Simulation summary

Measurements on RbNbO3 (P-1) find a volume of 17.27 Å³/atom (diffraction).
Q: What does r²SCAN give for RbNbO3 in Cm?
A: The volume is 14 Å³ per atom.

Task: estimate the r2SCAN+rVV10 result for CuAuAs$_{2}$Te$_{2}$ in Cc, #9.
Answer: volume 24 Å³ per atom

Q: What does PBEsol give for YPt3O6 in Cmmm?
A: The volume is 12 Å³ per atom.

Q: What does r2SCAN+U give for CaCu$_{2}$O$_{4}$ in I4$_{1}$/a, #88?
A: The volume is 11 Å³ per atom.